Ag$_{2}$HgGeTeS$_{3}$ (space group Cm, #8)
functional: r2SCAN+rVV10
average vibrational frequency of the silver atoms: 72 cm⁻¹
average vibrational frequency of the mercury atoms: 54 cm⁻¹
average vibrational frequency of the germanium atoms: 195 cm⁻¹
average vibrational frequency of the tellurium atoms: 111 cm⁻¹
average vibrational frequency of the sulfur atoms: 245 cm⁻¹

CaPtAs (space group I4$_{1}$md, #109)
functional: r²SCAN
phonon cutoff frequency: 253 cm⁻¹
arithmetic mean of the phonon frequencies: 136 cm⁻¹
Debye temperature θ$_{D}$ from the average phonon frequency: 261 K
largest phonon band gap: 44 cm⁻¹
vibrational zero-point energy: 25.3 meV per atom
c$_{v}$ at 298 K: 0.231 kJ/(kg K)
expt.: Debye temperature 260 K (tetragonal noncentrosymmetric CaPtAs type, single crystal, calorimetric, low-temperature specific heat)

GeRuS (space group Pmn2$_{1}$, #31)
functional: r²SCAN
remark: signs depend on the cell's orientation
second-order non-linear optical coefficient d33: -355 pm/V
second-order non-linear optical coefficient d31: -83.6 pm/V
second-order non-linear optical coefficient d32: 0.79 pm/V

SrMgIn$_{3}$ (space group I$\bar{4}$m2, #119)
functional: r²SCAN
plasma frequency ω$_{p}$: 4.3 eV
rms Fermi velocity: 0.92 ×10⁶ m/s
N_↑(E$_{F}$) + N_↓(E$_{F}$): 0.23 per eV per atom
λ: 0.30
transport electron-phonon coupling constant: 0.30
phonon energy at 50% of the integrated transport EPC strength λ$_{tr}$: 7.2 meV